Calculated properties

When Zn3Cu2Pd2 (C2/m) is calculated with r2SCAN, the ε_2^inter(3 eV) is 5.7 and the ε_2^inter(5 eV) is 6.5. When PuLa3K4S8 (R-3m) is calculated with r²SCAN+rVV10, the ΔE to next VB (same spin) is 0.10 eV and the ΔE to VB top of opposite spin is 1.52 eV. When Ni4Co3 (I4/mmm) is calculated with r2SCAN, the bare intraband plasma frequency ħω_p is 7.01 eV, the minimum unscreened ħω_p over polarizations is 6.55 eV, the first (lowest) plasmon energy is 11.78 eV, the Q_LSP (−ε′/ε″) at 633 nm is 0.48, the solar absorptance of an opaque sample is 27 % and the VLT (10 nm film) is 19 %. We ran GW (G0W0@r²SCAN) on MoCa3O6 (R-3) and found that its calculated smallest direct band-gap energy E_g,dir is 4.57 eV, its VBM quasiparticle weight Z is 0.73, its quasiparticle renormalization factor Z at the CBM is 0.78, its bandgap calculated with spin–orbit coupling (SOC) is 4.56 eV and its calculated smallest direct gap including spin–orbit coupling (SOC) is 4.56 eV. We ran r²SCAN with spin–orbit coupling on CsCuPo (C2/m) and found that its magnitude of the valence-band spin splitting is 0.00 meV, its valence-band spin-splitting coefficient α is 0.00 eV Å, its spin-orbit-induced spin splitting in the conduction band is 0.00 meV and its conduction-band spin-splitting constant α is 0.00 eV Å. We ran r²SCAN+rVV10 on K5CoPoO2 (P4/mmm) and found that its electron DOS effective mass is 1.4 m0, its N_c at 300 K is 4e+19 cm⁻³, its energy offset of the next same-spin conduction band is 0.00 eV, its effective mass of a hole (m*_h) is 23 m0, its density of states effective mass of holes is 11 m0 and its effective DOS N_v (T = 300 K) is 9.3e+20 cm⁻³. We ran r2SCAN on Sn5In4Mg (P4/mmm) (remark: metallic, and in good metals electrons carry most of the heat) and found that its B/G ratio is 9.21, its longitudinal speed of sound is 2.80 km/s, its shear sound velocity is 0.86 km/s, its average elastic wave velocity v_m is 0.98 km/s, its θ_D is 98 K and its minimum phonon thermal conductivity is 0.29 W/mK. When Ga8As7N (F-43m) is calculated with r2SCAN, the real permittivity ε′ at 633 nm is 12 and the imaginary permittivity ε″ at 633 nm is 2.9. We ran r2SCAN on NbGeSb (P4/nmm) and found that its magnitude of the Ge quadrupole coupling constant is 65.0 MHz, its highest Ge NQR frequency is 10.8 MHz, its antimony electric field gradient (V_zz) is 3.93 ×10²¹ V/m², its (V_xx − V_yy)/V_zz at the Sb site is 0.00, its magnitude of the Sb quadrupole coupling constant is 51.5 MHz and its highest Sb NQR frequency is 15.5 MHz. When PaNi2Rb3O6 (C2/m) is calculated with r²SCAN+U, the electron DOS effective mass is 15 m0, the N_c at 300 K is 1.5e+21 cm⁻³, the energy offset of the next same-spin conduction band is 0.10 eV, the energy of the opposite-spin conduction band minimum above the CBM is 0.01 eV, the effective mass of a hole (m*_h) is 4.0 m0 and the density of states effective mass of holes is 3.2 m0. We ran HSE06 on Cs2CuHgF6 (I4/mmm) and found that its largest magnitude of the magnetisation integrated over one Cu-centred atomic sphere is 0.81 Bohr magnetons. When Zr3O2 (R-3c) is calculated with r2SCAN, the avg. Im ε_inter for λ from 800 to 2500 nm is 31. When Ni6Si5 (P21/m) is calculated with r2SCAN, the shortest Ni–Si distance is 2.19 Å. When La2O2Te (P63/mmc) is calculated with HSE06, the calculated VBM–CBM gap is 1.9 eV. We ran r2SCAN on CrV12Ge3 (Pmmm) and found that its saturation magnetic polarisation J_s is 0.058 T and its spin polarization at E_F is -16 %. When Al6Cu2Ni (Immm) is calculated with r2SCAN, the real permittivity ε′ at 633 nm is -5.8 and the imaginary permittivity ε″ at 633 nm is 3.0. When SnTiCrO6 (P42nm) is calculated with r²SCAN+U, the magnitude of the Ti quadrupole coupling constant is 18.0 MHz, the highest Ti NQR frequency is 3.82 MHz, the tin electric field gradient (V_zz) is 5.07 ×10²¹ V/m² and the (V_xx − V_yy)/V_zz at the Sn site is 0.07. We ran r2SCAN on Sn2Nb3HfC2 (P3m1) and found that its hafnium electric field gradient (V_zz) is 10.5 ×10²¹ V/m², its (V_xx − V_yy)/V_zz at the Hf site is 0.00, its magnitude of the Hf quadrupole coupling constant is 857 MHz and its highest Hf NQR frequency is 184 MHz. We ran r²SCAN+rVV10 shifted to the HSE06 gap on Al(NH3)2Br3 (C2/m) and found that its photon energy hν at the 1 per micron onset of direct absorption is 5.28 eV, its calculated excess of the optical onset over the energy gap is 0.58 eV, its photon energy hν at the 10 per micron onset of direct absorption is 5.87 eV, its direct absorption coefficient at 589 nm is 0.00 per μm and its η_max of an ideal 0.5 μm thick solar cell (direct transitions only) is 0.0 %. We ran r2SCAN on Ta5N6 (P63/mcm) and found that its shear modulus of elasticity is 178 GPa, its Young's modulus is 449 GPa, its ν is 0.26, its theoretical density is 13.5 g/cm^3, its bulk modulus is 309 GPa and its elastic anisotropy index Aᵁ is 0.01. When it is measured, the bulk modulus is 287 GPa (powder, synchrotron XRD in a diamond anvil cell to 41 GPa). We ran r2SCAN on Zr2N2Te (Immm) and found that its calculated smallest direct gap including spin–orbit coupling (SOC) is 0.80 eV. We ran r2SCAN on BaRh3As2 (C2/m) and found that its spectral width of the hyperbolic regime is 0.00 eV and its avg. Im ε_inter for λ from 800 to 2500 nm is 36. When CuMnKAs2 (I-4m2) is calculated with r2SCAN, the shortest Cu–As distance is 2.44 Å, the shortest Mn–As distance is 2.44 Å and the shortest K–As distance is 3.49 Å. We ran r2SCAN on Ba4Pt2Au (I-42d) and found that its Ba 5p electron count per atom (filled states) is 6.0, its Ba 5p-band center vs. E_F (occupied states) is -14.05 eV, its Pt 5d electron count per atom (filled states) is 9.5, its Pt 5d-band center vs. E_F (occupied states) is -2.64 eV, its Au 5d electron count per atom (filled states) is 9.8 and its Au 5d-band center vs. E_F (occupied states) is -4.70 eV.